Calculations on MgH2 in Pnma with GLLB-SC yield a computed E_g of 4.39 eV.

With DFT (PBEsol), we obtain for NiLa2O4 in Fmmm (+4.5% [001]/[110] shear strain) (remark: doubtful: the gap is so narrow that the bands may be crossed or inverted) a computed E_g of 0.11 eV. Measurements on unstrained NiLa2O4 (Cmce) find an optical gap of 4.0 eV (for charge-transfer excitations, at an unstated temperature).

Calculations on RuCrO3 in R3c with DFT (PBE) (remark: not the ground state; doubtful: the gap is so narrow that the bands may be crossed or inverted) yield a computed E_g of 0.09 eV.

Calculations on AlCe3 in Pm-3m with DFT-LDA yield a computed E_g of 0.00 eV. In the lab, AlCe3 (α, Ni3Sn type, P63/mmc) shows a band gap of 0 eV (a metal, no gap).